DFT results

optB88-vdW predicts that zinc-blende aluminum monophosphide (F-43m) has a unit cell dimension a of 5.501 Å. Measurements on it find a = 5.43 Å (zincblende (B3)).
r2SCAN+D4 gives ReO3-type scandium(III) fluoride a unit cell dimension a of 4.025 Å. Experimentally, it has a = 4.011 Å (cubic ReO3-type, synchrotron X-ray powder diffraction).